{"compound": "hexagonal InY3", "space_group": "P63/mmc, #194", "method": "r²SCAN", "net spin moment [μB per atom]": 0.46}
{"compound": "monoclinic HfSSe2", "space_group": "P21/m, #11", "method": "r²SCAN", "ΔH_f [eV/atom]": -1.25}
{"compound": "KInSe2", "space_group": "I4/mcm", "method": "r2SCAN+rVV10", "calculated band gap [eV]": 2.23, "experimental value": "KInSe2 (C2/c): optical gap = 2.71 eV (at an unstated temperature, from a Tauc plot of absorption, on a film)"}
{"compound": "monoclinic S3Ti", "space_group": "P21/m, #11", "system": "scheme: MBD-FI, parts: layers", "method": "HSE06+MBD-FI", "HSE06+MBD-FI exfoliation energy [meV/Å²]": 17.2}